When ZrIrBi (space group F-43m) is calculated with the RPA on a second structure type (on r2SCAN's orbitals), the relative energy ΔE of the PbFCl structure type (RPA) is 238 meV/atom and the magnitude of the RPA energy difference from the PbFCl-type phase is 238 meV/atom. When CaPbTe2 (space group R-3m, No. 166) is calculated with AFQMC on cohesion (with the RPA's size correction), the atomisation energy per atom calculated with AFQMC is 3.632 eV per atom and the relative correlation contribution to the cohesive energy is 43 %. When LiMgAuSn (space group F-43m, No. 216) is calculated with r2SCAN+rVV10, the formation energy is -0.42 eV per atom. When Hf6ON (space group R-3, No. 148) is calculated with r2SCAN, the density is 13.25 g/cc, the decomposition energy (negative if stable) is 4 meV/atom, the energy of cohesion is 6.98 eV per atom and the electronic density of states at the Fermi level N(EF) is 0.36 per eV per atom. We ran r2SCAN on NiB2O4 (space group C2/c, No. 15) and found that its max. atomic moment is 1.67 Bohr magnetons, its μ_0M_s is 0.00 T and its energetic preference for ferromagnetism over the lowest-lying alternative ordering is -11 meV per magnetic atom. We ran the RPA on formation and cohesion (on r2SCAN's orbitals) on Cs2LiSbCl6 (space group Fm-3m) and found that its formation energy from exact exchange plus RPA correlation (EXX+RPA) is -1.77 eV per atom. When the (10-1) surface of K2ZrGe2O7 (space group C2/c, No. 15) is calculated with r2SCAN, the surface energy per unit area is 0.86 J m⁻². We ran r2SCAN on Er2Re3Co (space group P63/mmc, No. 194) (remark: 4f moments left out) and found that its net magnetization is 0.00 μB/atom. We ran r2SCAN on NaAlTiO4 (space group Pmc21, No. 26) and found that its calculated band gap is 2.70 eV. When TlCrS2 (space group R3m, No. 160) is calculated with r2SCAN, the volume is 20.7 Å^3/atom. In experiments on it, the volume is 19.80 Å³/atom (diffraction). We ran r2SCAN on K2WO4 (space group C2/m) and found that its formation energy is -2.37 eV per atom. As measured, it has a formation enthalpy of -1582 kJ/mol (298.15 K, assessed thermochemical value). We ran r2SCAN on Co2Ge (space group Pnma, No. 62) and found that its bulk modulus B0 is 202 GPa. We ran r2SCAN on Cr3AlB4 (space group Pmmm, No. 47) and found that its bulk modulus B0 is 223 GPa. We ran r2SCAN on ordered ZnSe0.2S0.8 (space group I-4m2, No. 119) and found that its net magnetization is 0.00 μB/atom. We ran r2SCAN on KCo2Se3 (space group P21/m, No. 11) and found that its bulk modulus B0 is 32 GPa. We ran r2SCAN+U on Fe2WO6 (space group Pbcn) and found that its max. atomic moment is 3.96 Bohr magnetons and its μ_0M_s is 0.00 T.